strontium gallium tantalate (space group I4/m, no. 87)
functional: HSE06@PBE
computed band gap E_g: 6.02 eV

Cu2DyGa2 (space group I4/mmm, no. 139)
functional: PET-OMat-S (machine-learned potential)
lowest ω_opt(Γ) (< 0 if imaginary): 51.20 1/cm

Ga2Hf (space group Cmcm, no. 63)
functional: optB88-vdW
remark: doubtful: it includes the strain energy of another functional's geometry
ΔE_f: -0.32 eV atom⁻¹

PtRh3Sr2 (space group R-3m, no. 166), under 2.5 GPa pressure
functional: DFT (r2SCAN)
cell volume per atom: 18.8 A^3/atom

As3Ga7P2Sb2 (space group Cm, no. 8), under 2 GPa pressure
functional: DFT (LDA)
remark: doubtful: the gap is so narrow that the bands may be crossed or inverted
computed band gap E_g: 0.10 eV

YRu3AlSn (space group P6/mmm)
functional: DFT (LDA)
density of states N(E) averaged over approximately E_F ± 0.4 eV: 1.119 states/eV per atom
relative energy vs. P-6m2 ordering: 0.031 meV atom⁻¹

Al3Mo4Nb (space group P4/mmm, no. 123), (100) biaxial strain, ε = -0.5%
functional: DFT (r2SCAN)
computed band gap E_g: 0.00 eV

Hf2PdP (space group Cmcm)
functional: DFT (r2SCAN)
ΔE_f: -0.92 eV atom⁻¹

AgAuGa4La2 (space group Amm2, no. 38)
functional: WC
density of states N(E) averaged over approximately E_F ± 0.2 eV: 0.396 states/eV per atom

hexagonal PtSn, (11-20) biaxial strain, ε = +0.75%
functional: DFT (LDA)
density of states N(E) averaged over approximately E_F ± 0.2 eV: 0.399 states/eV per atom
average electron speed at the Fermi level: 9.003 10⁵ m/s

Sn4SiCGe4 (space group P1), +1% biaxial strain in the (001) plane
functional: DFT (r2SCAN)
cell volume per atom: 24.2 A^3/atom

CoNi5 (space group C2/m), +2% biaxial strain in the (001) plane
functional: DFT-PBEsol
computed band gap E_g: 0.00 eV

Au2Ga3Zn3 (space group R32, no. 155)
functional: DFT (LDA)
cell volume per atom: 15.2 A^3/atom

TiZr8 (space group P6/mmm)
functional: DFT (r2SCAN)
density of states N(E) averaged over approximately E_F ± 0.2 eV: 0.918 states/eV per atom

indium antimonide, (110) biaxial strain, ε = -1.6%
functional: PET-MAD-S 1.6 (machine-learned potential)
cell volume per atom: 34.2 A^3/atom
observed: unstrained InSb (F-43m): volume 34.12 Å³/atom (diffraction)

Ag2Pb2Y (space group I4/mmm, no. 139)
functional: hybrid DFT (HSE06)
cell volume per atom: 25.3 A^3/atom

BaCa2Ag3O6 (space group C2/m)
functional: DFT (LDA)
density of states N(E) averaged over approximately E_F ± 0.4 eV: 0.177 states/eV per atom

Tl2MgBr2Cl2 (space group I4/mmm)
functional: DD-RSH-CAM
computed band gap E_g: 5.50 eV

RbReO4 (space group I41/a), +3% biaxial strain in the (100) plane
functional: DFT (r2SCAN)
lowest ω_opt(Γ) (< 0 if imaginary): 41.46 1/cm
average high-frequency dielectric constant: 2.516
long-wavelength index of refraction (isotropic average): 1.586

In3Pt4Y2 (space group P-3m1, no. 164)
functional: LDA (VWN)
computed band gap E_g: 0.00 eV

Ca4STe4Zn (space group Immm, no. 71)
functional: DFT (LDA)
m_h* (harmonic average over directions): 0.397 mₑ

In3Ga3NP4As (space group P1), -0.75% biaxial strain in the (010) plane
functional: PET-OMAD-S+D3(BJ) (machine-learned potential)
cell volume per atom: 20.4 A^3/atom

GePtSi (space group Pnma, no. 62)
functional: PET-OMat-S (machine-learned potential)
remark: doubtful: it relaxed to a cell whose proportions differ from the given one's by over 8%
lowest ω_opt(Γ) (< 0 if imaginary): 27.75 1/cm

CrPt5 (space group P4/mmm, no. 123)
functional: MS1
net magnetic moment μ: 0.20 μB per atom